Q: What does r²SCAN+D3 give for AlB2-type TiB2 (space group P6/mmm, #191)?
A: The V/N is 8.4 Å3/atom.
Measurements on it find a volume of 8.55 Å³/atom (diffraction).

Q: What does BEEF-vdW give for rocksalt CaSe (space group Fm-3m, #225)?
A: The V/N is 27.0 Å3/atom.

Task: estimate the BLYP result for corundum-type Rh2O3.
Answer: V/N 11.3 Å3/atom

Q: What does vdW-DF3-opt2 give for Ca2Fe2O5 (space group Pnma)?
A: The V/N is 12.2 Å3/atom.
When it is measured, the volume is 12.46 Å³/atom (300 K, diffraction).